formula  symmetry  system  theory  result  measured
face-centered cubic Al  -  -1% uniaxial strain along [110]  r²SCAN  density of states N(E) averaged over approximately EF ± 0.2 eV 0.346 states/eV per atom; average vF 15.41 10⁵ m/s; isotropically averaged Drude plasma energy 12.38 eV; orientation-averaged ρλ product 5.322 10⁻¹⁶ Ω m²; strain energy 0.966 meV/atom; uniaxial stress (tension positive) -1.537 GPa  unstrained Al (Fm-3m): plasma energy = 12.5 eV (298 K, intraband Drude strength, optical), product of resistivity and mean free path = 7.6 10⁻¹⁶ Ω m² (single crystal, by Fuchs' model, residual resistivity against thickness)
TiAg2Al  P4mm, no. 99  on the lattice of TiCu2Al  r²SCAN  density of states N(E) averaged over approximately EF ± 0.2 eV 0.542 states/eV per atom; average vF 4.462 10⁵ m/s  -